Simulation summary

* WInAlO₆ (space group P312), -1% biaxial strain in the (10-10) plane: DFT (PBEsol) static permittivity 26.6
* AgV₅ (space group Cmmm): DFT (r2SCAN) electron-phonon coupling constant λ 0.498, electrons' mean free path at 300 K 3.097 nm
* SnCu₂La₂ (space group Cmmm): hybrid DFT (HSE06) density of states within about 0.2 eV of the Fermi level 0.647 states/eV per atom
* AuRbSe (space group Cmcm): optB88-vdW volume 32.7 Å³/atom; vs expt.: volume 31.76 Å³/atom (diffraction)
* SiSn (space group I212121): DFT (PBEsol) transverse speed of sound in a polycrystal 2.838 km/s, elastic Debye temperature 314.4 K
* CuPtRhNb (space group I4̄m2): DFT (PBEsol) resistivity times mean free path, ρλ (mean over directions) 11.18 10⁻¹⁶ Ω m², resistivity times mean free path, ρλ (in the basal plane) 13.83 10⁻¹⁶ Ω m², resistivity times mean free path, ρλ (along c) 8.078 10⁻¹⁶ Ω m², Poisson's ratio (Hill average) 0.324, longitudinal speed of sound in a polycrystal 5.390 km/s, transverse speed of sound in a polycrystal 2.751 km/s
* RhMo₇ (space group P4/mmm): DFT (PBEsol) energy of formation 0.07 eV/atom
* Pt₂LaGe₂ (space group I4/mmm), on the lattice of LaFe2Ge2: HSE12 (remark: without LO-TO splitting) top optical phonon 311 cm-1
* MoHfCN (space group Pmn2₁): hybrid DFT (HSE06) calculated band gap 0.00 eV
* SnCdBr₄ (space group C2/m): r2SCAN+rVV10 volume 31.4 Å³/atom
* Ti₂N₂O (space group I4/mmm): DFT (r2SCAN) volume 14.2 Å³/atom
* In₃CuLa (space group I4mm): DFT (r2SCAN) lattice constant a 4.559 Å, lattice constant c 11.51 Å, density 7.589 g/cm³, mean distance to the nearest neighbour 2.735 Å
* Hg₂Cd₂SeS₂Te (space group Pm): DFT (r2SCAN) energy of formation -0.47 eV/atom
* RbBiSe2 (space group R-3m): B3LYP calculated band gap 2.12 eV
* ordered GeS₀.₂Se₀.₈ (space group C2/m): hybrid DFT (HSE06) calculated smallest direct gap 0.167 eV
* La2NiP2 (space group I4/mmm): HSE12s volume 25.0 Å³/atom
* Cd₂BaC₃N₆ (space group C2/m): DFT (LDA) (remark: doubtful: it includes the strain energy of another functional's geometry) energy of mixing from CdCN2 and BaCN2 in the R-3m structure 6.946 meV/atom
* NbLaCa₂O₆ (space group R3̄): DFT (PBEsol) mean electron mass 1.00 m_e
* TiLi₂TeO₆ (space group Fm3̄m): hybrid DFT (HSE06) calculated band gap 3.75 eV; vs expt.: TiLi2TeO6 (Pnn2): band gap 3.67 eV
* GaY (space group Cmcm): HSE12s volume 24.2 Å³/atom; vs expt.: volume 23.79 Å³/atom (diffraction)
* Au₃V₂Nb (space group P4/mmm), on the lattice of NbV2Rh3: DFT (r2SCAN) density of states within about 0.2 eV of the Fermi level 0.826 states/eV per atom, Drude plasma energy (mean over directions) 5.840 eV, Drude plasma energy (in the basal plane) 6.432 eV, Drude plasma energy (along c) 4.424 eV, resistivity times mean free path, ρλ (mean over directions) 7.809 10⁻¹⁶ Ω m², resistivity times mean free path, ρλ (in the basal plane) 6.228 10⁻¹⁶ Ω m²
* Al₃Ga₂N₃P₂ (space group R3m), at 5 GPa: DFT (PBEsol) volume 13.6 Å³/atom
* Ru₄Nb₅Hf₃ (space group I4/mmm): hybrid DFT (HSE06) density of states within about 0.4 eV of the Fermi level 0.439 states/eV per atom, highest zone-centre vibration of the computed cell 229.4 cm⁻¹, energy of mixing from Hf2Ru and Nb2Ru in the P4/mmm structure 44.69 meV/atom
* LaCuN (space group P4/nmm): hybrid DFT (HSE06) density of states within about 0.2 eV of the Fermi level 0.212 states/eV per atom